Simulation summary

| Crystal | Symmetry | Theory | Phonon-corrected volume V at 300 K from the r2SCAN meta-GGA [Å3/atom] | observed |
|---|---|---|---|---|
| LaRu4P12 | Im-3 | r²SCAN, at 300 K with vibrations | 15.67 | - |
| Tm2 Zn17 | R-3m, no. 166 | r²SCAN, at 300 K with vibrations | 15.49 | volume = 15.91 Å³/atom (diffraction) |
| Al1 O8 Pt2 Ta1 | Imm2, no. 44 | r²SCAN, at 300 K with vibrations | 10.69 | - |
| IrSbS | Pca21 | r²SCAN, at 300 K with vibrations | 18.81 | volume = 18.23 Å³/atom (diffraction) |
| RbPaO3 | Pm-3m | r²SCAN, at 300 K with vibrations | 16.93 | - |
| Au1 H3 Mg3 Ni2 | Pmmm, no. 47 | r²SCAN, at 300 K with vibrations | 11.25 | - |
| CaHSeI | Ima2 | r²SCAN, at 300 K with vibrations | 30.90 | - |
| matlockite-type strontium chlorofluoride | P4/nmm, no. 129 | r²SCAN, at 300 K with vibrations | 20.23 | volume = 19.74 Å³/atom (diffraction) |